First-principles data

[HSE] tin tantalum fluoride Sn2TaF9 [P-3m1, No. 164] (remark: without LO-TO splitting): top optical phonon = 695 cm⁻¹
[r²SCAN] CaGeTe2 [R-3m, No. 166] (remark: without LO-TO splitting): top optical phonon = 194 cm⁻¹
[r²SCAN] potassium lithium indium arsenide KLi2In2As3 [P-4m2, No. 115] (remark: without LO-TO splitting): top optical phonon = 408 cm⁻¹
[r²SCAN] Na5(HPO4)(PO4) [Cm, No. 8] (remark: without LO-TO splitting): top optical phonon = 3434 cm⁻¹
[r2SCAN+rVV10] sodium copper phosphide Na3Cu3P2 [R-3m, No. 166] (remark: without LO-TO splitting): top optical phonon = 398 cm⁻¹
[r²SCAN] TiO2-II [Pbcn] (remark: without LO-TO splitting): top optical phonon = 822 cm⁻¹ [expt.: TiO2 (rutile, P42/mnm): highest zone-centre phonon 826 cm⁻¹ (Raman)]
[r²SCAN] ThPtSn intermetallic [F-43m, No. 216] (remark: without LO-TO splitting): top optical phonon = 142 cm⁻¹
[HSE] sodium azide [Immm, No. 71] (remark: without LO-TO splitting): top optical phonon = 2161 cm⁻¹
[r2SCAN+rVV10] KLiSe [P63/mmc] (remark: without LO-TO splitting): top optical phonon = 363 cm⁻¹
[r2SCAN+rVV10] HgPtSeS [P21, No. 4] (remark: without LO-TO splitting): top optical phonon = 366 cm⁻¹
[r2SCAN+rVV10] silver iodide [P63/mmc, No. 194] (remark: without LO-TO splitting): top optical phonon = 109 cm⁻¹ [expt.: AgI (P63mc): highest zone-centre phonon 112 cm⁻¹ (nanostructure, Raman scattering)]
[r²SCAN] Na2MgF4 [Cmmm] (remark: without LO-TO splitting): top optical phonon = 486 cm⁻¹
[r²SCAN] 2H-LiNbSe2 (remark: without LO-TO splitting): top optical phonon = 396 cm⁻¹
[r²SCAN] holmium copper tin chloride HoCuSnCl6 [R3, No. 146] (remark: without LO-TO splitting): top optical phonon = 289 cm⁻¹
[r2SCAN+D4] Hf2GeN2I4 [Pm] (remark: without LO-TO splitting): top optical phonon = 654 cm⁻¹
[r²SCAN] potassium magnesium zinc phosphide KMg2Zn2P3 [R-3m, No. 166] (remark: without LO-TO splitting): top optical phonon = 367 cm⁻¹
[r²SCAN] LaBiCu2S4 [Pm] (remark: without LO-TO splitting): top optical phonon = 319 cm⁻¹
[HSE] lithium bismuth fluoride Li3BiF6 [Fm-3m, No. 225] (remark: without LO-TO splitting): top optical phonon = 587 cm⁻¹
[r2SCAN+rVV10] silver gold bromide AgAuBr4 [I4/mcm, No. 140] (remark: without LO-TO splitting): top optical phonon = 230 cm⁻¹
[r2SCAN+rVV10] lithium radium bromide LiRaBr3 [I4/mcm, No. 140] (remark: without LO-TO splitting): top optical phonon = 301 cm⁻¹
[r²SCAN] GeNF [P213, No. 198] (remark: without LO-TO splitting): top optical phonon = 811 cm⁻¹
[r²SCAN] rubidium cadmium scandium telluride RbCdScTe3 [R-3m, No. 166] (remark: without LO-TO splitting): top optical phonon = 231 cm⁻¹
[r2SCAN+rVV10] Tl2S [P31m] (remark: without LO-TO splitting): top optical phonon = 178 cm⁻¹
[r²SCAN] Rb2GeCl2F4 [I4/mmm, No. 139] (remark: without LO-TO splitting): top optical phonon = 586 cm⁻¹
[r2SCAN+rVV10] TeCl [C2/m] (remark: without LO-TO splitting): top optical phonon = 299 cm⁻¹
[r2SCAN+rVV10] ZnNbOCl4 [Cm, No. 8] (remark: without LO-TO splitting): top optical phonon = 390 cm⁻¹
[r2SCAN+rVV10] Be2(BO3)(ClO2) [C2, No. 5] (remark: without LO-TO splitting): top optical phonon = 1314 cm⁻¹
[r²SCAN] lithium lanthanum vanadium oxide LiLa2VO6 [P21/c, No. 14] (remark: without LO-TO splitting): top optical phonon = 720 cm⁻¹
[r²SCAN] strontium beryllium oxide SrBe3O4 [R3, No. 146] (remark: without LO-TO splitting): top optical phonon = 1023 cm⁻¹
[r2SCAN+rVV10] lead zirconium sulfide PbZrS3 [Pnma, No. 62] (remark: without LO-TO splitting): top optical phonon = 342 cm⁻¹
[r2SCAN+D4] ScGa2AsO6 [P-3, No. 147] (remark: without LO-TO splitting): top optical phonon = 758 cm⁻¹
[r2SCAN+D4] AlOCl [Pmmn] (remark: without LO-TO splitting): top optical phonon = 818 cm⁻¹